* ordered PbS0.25Se0.75 (space group Pmmm): DFT-PBEsol GH 30.73 GPa, aggregate Young's modulus Y (VRH) 77.75 GPa
* α-quartz SiO2 (space group P3221): DFT-r2SCAN GH 43.95 GPa, aggregate Young's modulus Y (VRH) 95.27 GPa, energy relative to the C2221 phase -8.56 meV/atom; vs experiment: shear modulus 44.3 GPa (295 K, Voigt-Reuss-Hill average of measured elastic constants), Young's modulus 76 GPa (quartz, single crystal, whisker, along whisker axis)
* Sn2GeMgO4, sheet: DFT-PBEsol (remark: doubtful) VBM depth below vacuum 4.64 eV
* ordered Zr0.5Hf0.5O2 (space group I-4m2), -1.5% biaxial strain parallel to (001): DFT-PBEsol ε(0) 13.0; vs experiment: Zr0.5Hf0.5O2 (alloy, mixed orthorhombic/tetragonal): static permittivity 36 (298 K, 10 nm ALD film, oxygen-rich (10 s ozone dose), 1 kHz, zero bias, small-signal capacitance)
* Fe3PbSeO8 (space group Fdd2): PBE+U average volume per atom 13.6 Å³/atom
* antimony triselenide (space group Pnma), +3% [010] uniaxial strain: MACE-MPA-0+D3(BJ) (machine-learned potential) average volume per atom 27.6 Å³/atom; vs experiment: unstrained Sb2Se3 (Pnma): volume 27.09 Å³/atom (diffraction)
* PdCuCoSn (space group F-43m), at 5 GPa: DFT-PBE D(E) averaged from about 0.2 eV below to about 0.2 eV above EF 1.303 states/eV per atom, mean Fermi velocity ⟨vF⟩ 2.425 10⁵ m/s, spin polarisation in the vicinity of the Fermi level -69.79 %, maximum spin magnetic moment on a single atom 1.361 μB
* HfOs (space group Pm-3m), +2% biaxial strain parallel to (111): rev-vdW-DF2 D(E) averaged from about 0.2 eV below to about 0.2 eV above EF 0.139 states/eV per atom, energy difference ΔE with respect to the unstrained lattice 16.84 meV/atom, mean biaxial stress (tension positive) 7.879 GPa